DFT results

- BaAgCrF6 (P-31c): DFT-r2SCAN magnetic moment 0.33 Bohr magnetons per atom
- Heusler Ni2MnSn (Fm-3m, no. 225): DFT-PBEsol magnetic moment 1.01 Bohr magnetons per atom; vs experimental value: saturation moment per atom = 1.002 μB (low-temperature magnetization)